First-principles data

Ca3Fe2Si3O12 (space group Ia-3d) by HSE06 => a-axis lattice constant 12.069 angstrom [experiment: a = 12.048 Å (garnet, 298 K, X-ray diffraction)]
bismuthinite (bismuth sulfide) by RPBE (remark: it relaxed far from the starting structure) => a-axis lattice constant 15.771 angstrom, cell parameter along the b axis 4.073 angstrom, c lattice constant 10.956 angstrom [experiment: a = 11.345, b = 3.994, c = 11.193 Å (diffraction, on the paper's own axes)]
hydrogen trititanate (Ti3O5(OH)2) (space group C2/m) by revPBE+D3 => a-axis lattice constant 15.797 angstrom, cell parameter along the b axis 3.733 angstrom, c lattice constant 9.497 angstrom, unit cell parameter beta 98.22 degrees
CsCl-type ammonium chloride (space group P-43m) by optB88-vdW => a-axis lattice constant 3.822 angstrom
C15 LaRh2 by PBEsol => a-axis lattice constant 7.578 angstrom [experiment: a = 7.647 Å (diffraction)]
pyrite-type rhodium diselenide by RPBE => a-axis lattice constant 6.130 angstrom [experiment: a = 6.002 Å (pyrite)]
OsSb2 (space group Pnnm) by LAK => a-axis lattice constant 6.034 angstrom, cell parameter along the b axis 6.815 angstrom, c lattice constant 3.307 angstrom [experiment: a = 5.912, b = 6.653, c = 3.196 Å (diffraction, on the paper's own axes)]
antimony selenoiodide (SbSeI) (space group Pnma) by rev-vdW-DF2 => a-axis lattice constant 8.742 angstrom, cell parameter along the b axis 4.146 angstrom, c lattice constant 10.542 angstrom [experiment: a = 8.708, b = 4.131, c = 10.422 Å (on the paper's own axes)]
CoP2 (space group P21/c) by rVV10 => a-axis lattice constant 5.605 angstrom, cell parameter along the b axis 5.606 angstrom, c lattice constant 5.671 angstrom, unit cell parameter beta 114.04 degrees [experiment: a = 5.55, b = 5.54, c = 5.61 Å (powder, on the paper's own axes)]
fcc iridium by optB88-vdW => a-axis lattice constant 3.880 angstrom [experiment: a = 3.839 Å (fcc, synthetic)]
hcp ruthenium (space group P63/mmc) by MS2 => a-axis lattice constant 2.695 angstrom, c lattice constant 4.249 angstrom [experiment: a = 2.706, c = 4.28 Å (powder, 293 K, X-ray diffraction)]
ClNa3O4W (space group P4/nmm) by vdW-DF3-opt2 => a-axis lattice constant 7.482 angstrom, c lattice constant 5.311 angstrom [experiment: a = 7.518, c = 5.36 Å (293 K, diffraction)]